Computed values

Task: estimate the DFT-HSE06 result for a neutral vacancy on the Te sublattice (site 2 of 2) in Mo4S3Se3Te2 in Pm (24-site supercell).
Answer: computed largest gap near EF 0.474 eV and computed highest occupied to lowest unoccupied eigenvalue gap 0.474 eV

Q: What does DFT (LDA) give for Ga2Al3P5 in Cm?
A: The computed largest gap near EF is 1.471 eV and the computed highest occupied to lowest unoccupied eigenvalue gap is 1.471 eV.

Q: What does MS2 give for a neutral vacancy on the Ga sublattice (site 1 of 8) in Ga8Se7S in P1 (32-site supercell) (remark: doubtful: the moment doesn't fit the electron count, so bands are partly filled on this k-mesh)?
A: The computed largest gap near EF is 1.045 eV and the computed highest occupied to lowest unoccupied eigenvalue gap is 0.000 eV.

Q: What does DFT-PBEsol give for Sn-site In in SnGeSi2O8 in Pm (1 in every 4 substituted)?
A: The computed largest gap near EF is 2.394 eV and the computed highest occupied to lowest unoccupied eigenvalue gap is 0.000 eV.

Q: What does PBE+D3(BJ) give for a neutral W antisite on the Mo site (site 1 of 2) in W2Mo2Se7Te in P3m1 (36-site supercell)?
A: The computed largest gap near EF is 0.623 eV and the computed highest occupied to lowest unoccupied eigenvalue gap is 0.623 eV.

Q: What does DFT-PBEsol give for a neutral vacancy on the Al sublattice (site 1 of 3) in ScAl3O6 in R3 (40-site supercell)?
A: The computed largest gap near EF is 4.711 eV and the computed highest occupied to lowest unoccupied eigenvalue gap is 0.000 eV.

Q: What does DFT-r2SCAN give for WMoS4 in P-6m2?
A: The computed largest gap near EF is 1.025 eV and the computed highest occupied to lowest unoccupied eigenvalue gap is 1.025 eV.
Measurements on WMoS4 (alloy, P63/mmc) find a band gap of 1.4 eV (photoluminescence at ambient conditions).

Task: estimate the HSE06@PBE result for a neutral vacancy on the O sublattice (site 6 of 6) in HfZr3O8 in Pmm2 (24-site supercell).
Answer: computed largest gap near EF 3.512 eV and computed highest occupied to lowest unoccupied eigenvalue gap 1.967 eV